[WC] MnS (R-3m): maximum local spin moment = 4.102 Bohr magnetons [expt.: MnS (α, Fm-3m): ordered moment = 5 μB (for Mn, 4.2 K)]
[PBE+U] 2H-cesium nickel fluoride: maximum local spin moment = 1.820 Bohr magnetons [expt.: ordered moment = 2.26 μB (for Ni, neutron diffraction)]
[vdW-DF-cx] LiFeS2 (C2/m, monoclinic) (remark: not the ground state): maximum local spin moment = 1.036 Bohr magnetons
[SCAN] NaCrSe2 (R-3m), +4.5% shear strain between [0001] and [1-100]: maximum local spin moment = 3.068 Bohr magnetons [expt.: unstrained NaCrSe2 (R-3m): ordered moment = 2.3 μB (for Cr, neutron diffraction)]